Simulation summary

## manganese selenide (MnSe) (Cmc2_1), +2% uniaxial strain along [010], other dimensions held
DFT-PBEsol results
net magnetic moment: 0.0 μB/atom

## In2CuO4 (I4/mmm)
DFT-PBEsol results
density: 7.389 g/cm³
mean distance to the nearest neighbour: 2.060 Å
lattice constant a: 3.793 Å
lattice constant c: 11.16 Å
mean distance from the In site to its 4 nearest neighbours: 2.183 Å
experimental value: a = 3.957, c = 12.08 Å (diffraction)